Calculated properties

* Br1 Cl3 Co1 Cu1 [No. 1]: r2SCAN magnetic moment per atom 0.7 Bohr magnetons per atom
* C2 Co2 Cr1 Fe3 Y2 [No. 69]: PBEsol formation energy -0.1 eV atom⁻¹
* Ti-Ag-Zn-In compound TiAgZnIn [No. 99], (110) slab, 6.3 Å slab: HSE06 electronic density of states near the Fermi level (within about 0.2 eV) 0.615 states/eV per atom
* CaZrO3 [I4/mcm]: rigid-ion Morse (force field) V/N 13 Å³ per atom [observed: CaZrO3 (Pm-3m): volume 12.99 Å³/atom (diffraction)]